Simulation summary

DFT (PBE) gives Ga<sub>5</sub>AlP<sub>6</sub> (gallium aluminum phosphide) [P3m1] (-0.5% strain applied along the [1-100] axis) a volume per atom of 21 A^3/atom.
PET-OMat-S (machine-learned potential) gives AsGa<sub>2</sub>P [R3m] a volume per atom of 22 A^3/atom.
DFT-LDA gives MoSSe [P-3m1] a volume per atom of 18 A^3/atom.
DFT (PBEsol) gives Pb<sub>2</sub>Se<sub>3</sub>Sn<sub>4</sub>Te<sub>3</sub> [P2/m] a volume per atom of 29 A^3/atom.
DFT (PBEsol) gives intermetallic Li<sub>2</sub>CdPb [Fm-3m] a volume per atom of 19 A^3/atom. In the lab, it shows a volume of 18.71 Å³/atom (diffraction).
DFT (PBEsol) predicts that ThCr2Si2-type LaCo2P2 [I4/mmm] has a volume per atom of 15 A^3/atom.
MACE-MPA-0 (machine-learned potential) predicts that LiTlSnSb<sub>2</sub> (lithium thallium tin antimonide) [P-4m2] has a volume per atom of 36 A^3/atom.
DFT (PBEsol) predicts that RuCo<sub>2</sub>Si<sub>6</sub> (ruthenium cobalt silicide) [I4/mmm] has a volume per atom of 13 A^3/atom.
EAM (force field) gives intermetallic WMoCo<sub>6</sub> [P-6m2] a volume per atom of 12 A^3/atom.
PET-OMat-S (machine-learned potential) gives intermetallic AgAl [P-6m2] a volume per atom of 17 A^3/atom. As measured, AgAl (R-3m) has a volume of 17.18 Å³/atom (diffraction).
DFT (PBE) predicts that Ca<sub>2</sub>TiSnO<sub>6</sub> (calcium titanium tin oxide) [I4/m] has a volume per atom of 12 A^3/atom.
PET-OMat-S (machine-learned potential) gives KCd<sub>4</sub>P<sub>3</sub> (potassium cadmium phosphide) [R-3m] a volume per atom of 25 A^3/atom. Measurements on it find a volume of 24.20 Å³/atom (200 K, diffraction).
Stillinger-Weber (force field) gives Zn5S3SeTe [Imm2] (-0.5% biaxial strain in the (001) plane) a volume per atom of 22 A^3/atom.
r2SCAN meta-GGA predicts that intermetallic Th<sub>2</sub>Al [I4/mcm] has a volume per atom of 28 A^3/atom.
rev-vdW-DF2 predicts that SbBN2 [Pmmn] has a volume per atom of 12 A^3/atom.
DFT (PBE) predicts that YGaO<sub>3</sub> (yttrium gallium oxide) [R-3c] has a volume per atom of 11 A^3/atom.